Pb₂AlAsO₆ (space group R3, rhombohedral) by r2SCAN+rVV10 → formation energy -1.9 eV per atom
AuP (space group Cmcm, orthorhombic) by DFT-HSE06 → theoretical least direct gap 0.84 eV
potassium hexachloroniobate(V) (space group C2/c, monoclinic) by r2SCAN+rVV10 → density 2.77 g/cm³, energy above competing phases -22 meV/atom, cohesive energy 3.74 eV/atom
silver indium selenide (space group R3̄m, rhombohedral) by DFT-HSE06 → theoretical band gap 0.3 eV; vs experiment: AgInSe2 (I-42d): band gap = 1.18 eV
dicalcium plumbide (space group Fm3̄m, cubic), start: r²SCAN by G₀W₀@r2SCAN → least direct gap by G0W0 from r2SCAN 1.51 eV, excess of the least direct gap over the band gap by G0W0 from r2SCAN 0.24 eV; vs experiment: Ca2Pb (Pnma): band gap = 0.45 eV (approximate)
Ce₂Mo₂C₃ (space group C2/m, monoclinic) by DFT-PBE → volume 15 Å³ per atom
Li4SnS4 (space group I-42m) by r2SCAN+rVV10 → volume 21 Å³ per atom
Lu₃TaO₄N₂ (space group P2₁/c, monoclinic) by DFT-HSE06 → magnetic moment 0.0 μB per atom
NaNi₂O₄ (space group P2₁/m, monoclinic) by DFT-HSE06 → band gap by HSE06 1.88 eV
RhIr₂Te₃Cl₃ (space group Cmc2₁, orthorhombic) by DFT-HSE06 → theoretical least direct gap 1.99 eV
NaAlSiS₄ (space group I4̄, tetragonal) by DFT-r2SCAN → formation energy -1.1 eV per atom
SrSn2Sb2 (space group R-3m) by DFT-r2SCAN → magnetic moment 0.0 μB per atom
manganese ferrite (space group Imma, orthorhombic) by PBE+U → formation energy -1.8 eV per atom; vs experiment: MnFe2O4 (spinel, Fd-3m): formation enthalpy = -292.8 kcal/mol (298 K, galvanic cell EMF)
HgTlSi₇As (space group P3m1, trigonal) by r2SCAN+rVV10 → volume 23 Å³ per atom
Na₃V₃O₆(BO₃)₂ (space group Cc, monoclinic) by DFT-r2SCAN → magnetic moment 0.0 μB per atom
bismuth magnesium titanate (space group Cm, monoclinic) by vdW-DF3-opt2 → magnetic moment 0.0 μB per atom
Mn2FeSe3 (space group P63/mcm) by r2SCAN linear response → Curie-Weiss temperature by linear response -769 K
CuTaS₃ (space group Pnma, orthorhombic) by r2SCAN+D4 → volume 20 Å³ per atom; vs experiment: volume = 19.80 Å³/atom (diffraction)
NO2Br (space group Cmc21) by r2SCAN+rVV10 → magnetic moment 0.0 μB per atom
W₂FeNiB₂ (space group Pmn2₁, orthorhombic), spin polarisation off by DFT-r2SCAN → bulk modulus 349 GPa
Mn₂Co₄GaSi (space group P4/mmm, tetragonal) by DFT-r2SCAN → largest atomic moment 3.15 μB, magnetisation 1.19 T, size of the spin polarisation at Fermi level 74 %, lead of parallel spins over the best other order 71 meV per magnetic atom
CsVF₃ (space group P6₃/mmc, hexagonal) by PBE+U → largest atomic moment 2.23 μB, magnetisation 0.00 T, lead of parallel spins over the best other order -91 meV per magnetic atom
KYCdO3 (space group Cmcm) by r2SCAN+rVV10 → formation energy -2.3 eV per atom
Sm₃Y₂CuBi₃ (space group P6₃/mcm, hexagonal) by DFT-r2SCAN (remark: 4f moments left out; the magnetic order is undecided) → largest atomic moment 0.34 μB, magnetisation 0.10 T, size of the spin polarisation at Fermi level 17 %, lead of parallel spins over the best other order 0.0 meV per magnetic atom
SmRu₂Si₂ (space group I4/mmm, tetragonal) by DFT-r2SCAN → bulk modulus 151 GPa
Ba2FeOsO6 (space group Fm-3m) by DFT-PBE → density 7.69 g/cm³, energy above competing phases 11 meV/atom, cohesive energy 5.49 eV/atom, states at Fermi level 0.16 per eV per atom
C15 TaCo₂ (space group Fd3̄m, cubic) by DFT-PBE → volume 13 Å³ per atom; vs experiment: volume = 12.59 Å³/atom (diffraction)
monoclinic lithium metavanadate by DFT-HSE06 → theoretical least direct gap 4.74 eV; vs experiment: band gap = 3.1 eV (powder, 295 K, diffuse reflectance)
BiMnTeO₆ (space group C2, monoclinic) by a Pourbaix diagram (r2SCAN+U, with tabulated energies of ions and oxides) → largest share of its atoms other than O and H that dissolve or leave as gas at pH 0 from 1.23 to 1.8 V 100 %, volume of the solids with oxygen that it turns into where it is least stable at pH 0 from 1.23 to 1.8 V, over its own 0.4, largest driving force to decompose in water at pH 0 from 1.23 to 1.8 V 0.13 eV per atom
Y₃MgB₅ (space group R3̄m, rhombohedral) by DFT-r2SCAN → formation energy -0.5 eV per atom
Cu₃Mg₅O₈ (space group Pccm, orthorhombic) by a study of an altermagnet's splitting in HSE06 (with r2SCAN's k-mesh correction) (remark: from a coarse k-mesh) → mean altermagnetic splitting in HSE06 0.019 eV
KZnMoF₆ (space group P4/nmm, tetragonal) by DFT-r2SCAN → largest atomic moment 1.65 μB, magnetisation 0.00 T, lead of parallel spins over the best other order -114 meV per magnetic atom